Calculations on ordered Ge0.5Si0.5O2 in C2 (-0.5% uniaxial deformation along [001]) with PBEsol yield a mean electron effective mass of 0.63 m_e.
Calculations on S3Se3Sn2V in P3m1 with PBE+D3(BJ) yield a net magnetic moment of 0.12 μB/atom.
With PBEsol, we obtain for InAlN2 in Cm (-1.5% uniaxial strain along [010]) a calculated smallest direct gap of 1.207 eV. As measured, Al0.5In0.5N (alloy, wurtzite, P63mc) has an optical gap of 2.56 eV (film, sputtered on sapphire, degenerate n-type 10^20-10^21 cm-3, Burstein-Moss shifted).
With r²SCAN, we obtain for ordered Sr0.5Ca0.5Hf0.5Zr0.5O3 in F-43m a lattice constant a of 8.221 Å, a density of 5.899 g/cm³, a mean distance to the nearest neighbour of 2.219 Å, a shortest distance from Hf to its first shell of neighbours of 2.044 Å and a longest distance from Hf to its first shell of neighbours of 2.044 Å.
With r²SCAN, we obtain for CuNb in R-3m a density of states within about 0.2 eV of the Fermi level of 0.821 states/eV per atom and a mean Fermi velocity of 5.670 10⁵ m/s.
Calculations on Fe7Hg4In12Pr2 in Cmmm with PBE yield a formation energy of 0.13 eV/atom.
With MACE-MPA-0 (machine-learned potential), we obtain for BaO6SnSrTi in P42/mmc a highest zone-centre vibration of the computed cell of 742.5 cm⁻¹.
Calculations on rocksalt lithium chloride in Fm-3m with HSE06@PBE yield a calculated band gap of 7.76 eV. In experiments on LiCl (Fm-3m), the band gap is 9.4 eV (NaCl structure).
Calculations on PtSe4Ta in C2/c with rev-vdW-DF2 yield a density of states within about 0.4 eV of the Fermi level of 0.501 states/eV per atom.
With LDA, we obtain for FeMnNi in P3m1 a density of states within about 0.2 eV of the Fermi level of 1.246 states/eV per atom and a mean Fermi velocity of 2.874 10⁵ m/s.
Calculations on ordered In0.5Ga0.5P0.25As0.75 in R3m with PBE yield a formation energy of -0.30 eV/atom.
With PBEsol, we obtain for CoNiRu in I4mm (remark: doubtful) a net magnetic moment of 0.39 μB/atom.
With PBE, we obtain for ordered Sc0.5In0.5N in C2/m (+1.2% uniaxial deformation along [001]) a volume of 12.4 Å³/atom.
Calculations on Ni3Cu3Sn2 in P-6m2 with PBEsol yield a density of states within about 0.2 eV of the Fermi level of 0.520 states/eV per atom.
Calculations on cobalt monosilicide in P63/mmc with PBEsol yield a formation energy of -0.46 eV/atom. When CoSi (P213) is measured, the formation enthalpy is -100.4 kJ/mol (298 K).
Calculations on alpha-trisilicon tetranitride with PW91 yield a hole mass (harmonic mean over directions) of 1.394 m_e.
With PET-MAD-S 1.6 (machine-learned potential), we obtain for lead zirconium oxide in P4mm (+1% isotropic strain within the (001) plane) an energy relative to the unstrained cell of 2.129 meV/atom and a mean in-plane stress, positive in tension of 2.325 GPa.
Calculations on wurtzite-stannite Cu2MgSe4Si with PBEsol yield a mean electron effective mass of 0.12 m_e.
With PBEsol, we obtain for Al4NSb3 in P-43m (lattice parameters set to Ga4Sb3N values) a lowest optical phonon at the zone centre (negative if imaginary) of 59.59 cm⁻¹.
Calculations on KEuPd5Zn5 in Cmm2 (on the lattice of KEuPd5Cu5) with PBEsol yield a largest spin moment on one atom of 6.491 μB.
With PBEsol, we obtain for ScYAl2N4 in P-42m a formation energy of -1.40 eV/atom.
With GW (G0W0 from PBE), we obtain for ordered Ga0.25Al0.75N in P3m1 (+1.6% uniaxial deformation along [0001]) a calculated band gap of 4.64 eV. In experiments on Ga0.25Al0.75N (alloy, wurtzite, P63mc), the band gap is 5.25 eV (film, 300 K, deep-UV photoluminescence).
Calculations on cubic barium metastannate (-0.5% uniaxial deformation along [111]) with CHGNet 0.3.0 (machine-learned potential) yield a volume of 14.7 Å³/atom. In experiments on unstrained BaSnO3 (Pm-3m), the volume is 13.87 Å³/atom (diffraction).
Calculations on HfSiC2 in R3m with PBE yield a formation energy of -0.02 eV/atom.
Calculations on O6SnSr2Zr in I4/m (-0.75% isotropic strain within the (001) plane) with rigid-ion Morse (force field) yield an energy relative to the unstrained cell of 1.463 meV/atom and a mean in-plane stress, positive in tension of -2.295 GPa.
Calculations on 1T-SnSe2 in P-3m1 with rev-vdW-DF2 yield a mean electron effective mass of 0.26 m_e. Experimentally, SnSe2 (P-3m1) has an electron mass of 0.4 m_e (single crystal, effective mass, n-type, uncertainty 0.2).
Calculations on delafossite CuInO2 in R-3m with MACE-MPA-0 (machine-learned potential) yield a shear modulus (Hill average) of 32.04 GPa, a Young's modulus (Hill average) of 87.52 GPa, an elastic constant C11 of 145.6 GPa, an elastic constant C12 of 64.61 GPa, an elastic constant C13 of 83.16 GPa and an elastic constant C33 of 279.6 GPa.
With PBEsol, we obtain for Fe3CoPt3Ni5 in Pmmm (+2.25% shear strain between [001] and [100]) a density of states within about 0.4 eV of the Fermi level of 0.895 states/eV per atom, a spin polarisation near the Fermi level of -49.25 %, a largest spin moment on one atom of 2.963 μB, an energy relative to the unstrained cell of 2.835 meV/atom and a shear stress of 3.344 GPa.
With PBEsol, we obtain for nickel monoaluminide in C2/m (-2% isotropic strain within the (010) plane) a volume of 12.0 Å³/atom. When unstrained NiAl (Pm-3m) is measured, the volume is 11.96 Å³/atom (diffraction).
With PBE0, we obtain for ordered Mg0.5Cd0.5TiO3 in R3 (+2.4% uniaxial deformation along [1-100]) a calculated band gap of 5.46 eV.
With PBEsol, we obtain for ordered K0.6Na0.4Cl in Immm (+0.5% uniaxial deformation along [010]) a lattice constant a of 4.164 Å, a lattice constant b of 6.083 Å, a lattice constant c of 21.25 Å, a density of 2.102 g/cm³, a mean distance to the nearest neighbour of 2.902 Å and a shortest distance from Cl to its first shell of neighbours of 2.778 Å.
Calculations on Si4TiW in Amm2 (+1.6% isotropic strain within the (001) plane) with SevenNet-0 (machine-learned potential) yield a volume of 14.3 Å³/atom.